First-principles data

SnHgAg2Se4(010) surface [Pmn21] / r²SCAN+rVV10 / surface formation energy: 0.25 J m-2
In3ZrMg2(151) surface [Cmmm] / r²SCAN / electron work function: 3.84 eV
BeAg2GeS4 [I-4] / r²SCAN+rVV10 / modulus of rigidity (G): 20 GPa / elastic modulus: 55 GPa
Zr3Ca2O8(100) surface [C2/m] / r²SCAN / ionization potential: 4.63 eV
Zn4(P2S6)3 [C2/m], temperature: 900, bands: hse06, doping: 19 / r²SCAN's bands fitted to HSE06's (with spin-orbit coupling) / HSE06+SOC band gap of the bands used (negative for band overlap): 2.77 eV
In6TeO12 [R-3] / r²SCAN / r2SCAN phonon thermal conductivity in the a direction at 300 K from Boltzmann transport theory: 4.74 W/(m·K) / lattice thermal conductivity along the b axis at 300 K (BTE, r2SCAN): 4.74 W/(m·K) / phonon thermal conductivity along the c axis at 300 K from r2SCAN Boltzmann transport calculations: 6.22 W/(m·K) / mean free path above which phonons carry half of the heat at 300 K (Boltzmann transport, r²SCAN): 75.7 nm / isotopically pure average lattice thermal conductivity at 300 K (r2SCAN, BTE): 5.24 W/(m·K) / four-phonon scattering rate of heat-carrying phonons normalized to their total rate at 300 K (Boltzmann equation, r2SCAN functional): 12.0 %
Pd3Sr2Sb4 [I4/mmm] / r²SCAN / bulk modulus B: 59 GPa
CoTc8(211) surface [I4/mmm] / r²SCAN / surface formation energy: 2.77 J m-2
TaCaN2 [R-3m] / r²SCAN / resistivity ρ at 300 K: 63.3 micro-ohm cm
perovskite ScHoO3 / r²SCAN / volume per atom: 12.1 Å³/atom [measured: volume = 12.26 Å³/atom (diffraction)]
Al2GeTe [I-42d] / AMSET without the carriers' screening of phonons (r²SCAN's bands fitted to HSE06's, with spin-orbit coupling) / POP share of the total electron scattering rate at 900 K (pure crystal): 86 % / thermoelectric power factor (PF) anisotropy ratio, best/worst axis, with electron doping optimised for the best axis (AMSET, T = 900 K): 1.7 / AMSET power factor at 900 K and optimal electron doping along the most favourable axis: 57.2 μW/(cm K²) / electrical conductivity σ calculated with AMSET for 10¹⁹ cm⁻³ electron doping at 900 K: 63 S/cm / μe (n = 10¹⁹ cm⁻³, 900 K, AMSET): 39 cm2/V·s
Cr2CuBa2F14 [C2/c] / r²SCAN+U / bulk modulus B: 40 GPa
Ag2HgSiSeS3 [Cm] / HSE / volume per atom: 23.4 Å³/atom
Ga4SmCa [F-43m] / r²SCAN (remark: 4f moments left out) / net magnetization: 0.00 μB/atom
GaNdSrO4 [I4mm] / at 0 K, r²SCAN / max. clamped EO coefficient rij: 3.58 pm/V / maximum ratio of clamped n³r to the dielectric constant in the field direction: 1.76 pm/V / maximum clamped electro-optic figure of merit n³r: 31.6 pm/V
CrCuTeO6 [P21] / r²SCAN+U / E_form: -1.29 eV/atom
HfGe2O6 [P42/mnm] / HSE (remark: without LO-TO splitting) / top zone-centre optical mode: 863 cm⁻¹
NOF [P212121] / HSE / calculated minimum vertical gap between the valence and conduction bands: 5.14 eV
Mo2MgO4 [Fd-3m] / r²SCAN+U, by a search for non-collinear orders / net magnetic moment (non-collinear calculation): 0.00 μB per formula unit
Bi2Pb5Te8 [P-3m1] / r²SCANh / volume per atom: 35.2 Å³/atom
GaInCuAgTe4 [I-4] / HSE / calculated Eg: 1.11 eV
CdAl4Sb4S [Cm] / r²SCAN+rVV10 / modulus of rigidity (G): 29 GPa / elastic modulus: 74 GPa
Sc3Tc [P63/mmc] / r²SCAN / E_form: -0.04 eV/atom
Pr3NaGe4O13 [P-1] / r²SCAN / modulus of rigidity (G): 42 GPa / elastic modulus: 111 GPa